| Compound | Symmetry | Case | Functional | Electrical resistivity at 300 K [μΩ cm] | experiment |
|---|---|---|---|---|---|
| Ga2Al3 | R-3m | - | PBEsol | 5 | - |
| CoNi3Si8 | Pm-3m | - | PBEsol | 8 | - |
| Ir3 La1 Ni2 | P6/mmm, #191 | - | PBEsol | 24 | - |
| Al1 Ca1 Pt1 | P4/nmm, #129 | - | r²SCAN | 15 | - |
| Ag1 Ga1 V1 | P4/nmm, #129 | - | r²SCAN | 19 | - |
| Cu4 Li1 Rh1 | F-43m, #216 | - | r²SCAN | 16 | - |
| MgNbPt2 | P4/mmm | - | r²SCAN | 10 | - |
| NbO (niobium monoxide) | Pm-3m, #221 | +0.5% uniaxial deformation along [111] | PBEsol | 15 | unstrained NbO (Pm-3m): resistivity = 21 μΩ cm (295 K) |